Simulation summary

Compound	Space group	System	Theory	Computed lowest direct bandgap [eV]	lab value
In2GaP3	P3m1	+1.5% uniaxial strain along [0001], other dimensions held	DFT (PBE)	0.512	-
Br₂CsFPb	P4/mmm, no. 123	-	PBE0	3.110	-
AlCs₂H₆In	Fm-3m, no. 225	-	HSE03	1.641	-
MgO₂Zn	P3m1, no. 156	-	hybrid DFT (HSE06)	3.141	MgO2Zn (alloy, P63mc): band gap 4.5 eV (film)
HfO₄Ti	Pmc2₁, no. 26	+1.5% (100) biaxial strain	hybrid DFT (HSE06)	4.631	-
As₂Ga₃P	P3m1, no. 156	+1.5% (0001) biaxial strain, out-of-plane dimension fixed	PBE0@PBE	1.662	-
GaBNAs	P-6m2	-	r2SCAN+D3(BJ)	0.295	-
InAlPAs	Cc	-	B3PW91	2.469	-